With hybrid DFT (HSE06), we obtain for AuGaS2 in R-3m (same cell size and shape as AuAlS2) a computed bandgap of 1.48 eV.
With N12-SX, we obtain for BiSeO in I4/mmm (under 2 GPa) a computed bandgap of 1.22 eV.
When PdSe2 (distorted pyrite-type orthorhombic, Pbca) at ambient pressure is measured, the band gap is 0.4 eV. With HSE12s, we obtain for 1T-PdSe2 in P-3m1 (under 15 GPa) a computed bandgap of 0.00 eV.
Calculations on CsRbNa2Cd2O4 in Cm with HISS yield a computed bandgap of 3.07 eV.
Calculations on BaNa2Y in P4/mmm with HSE03 (remark: doubtful: it relaxed to a cell whose proportions differ from the given one's by over 8%) yield a computed bandgap of 0.00 eV.
With HSE03, we obtain for TiAs in P6_3/mmc a computed bandgap of 0.00 eV.
With DFT (r2SCAN), we obtain for BaMgZnGa2 in I-4m2 a computed bandgap of 0.00 eV.
With PBEsol+D3(BJ), we obtain for Rb2Ca2SbBi in P4mm a computed bandgap of 1.49 eV.
With hybrid DFT (HSE06), we obtain for Mg2CdZnO4 in Pmmm a computed bandgap of 2.27 eV.
With DFT-PBEsol, we obtain for Ba2Mg2SeS3 in Pmm2 a computed bandgap of 2.00 eV.
Experimentally, InTe (tetragonal TlSe-type, I4/mcm) has a band gap of 0.4 eV (77 K, scanning tunnelling spectroscopy). Calculations on InTe in P-3m1 with SOGGA (remark: doubtful: the gap is so narrow that the bands may be crossed or inverted) yield a computed bandgap of 0.06 eV.
Calculations on Sr3Mg2Cu2As4 in P-3m1 with DFT (r2SCAN) yield a computed bandgap of 0.58 eV.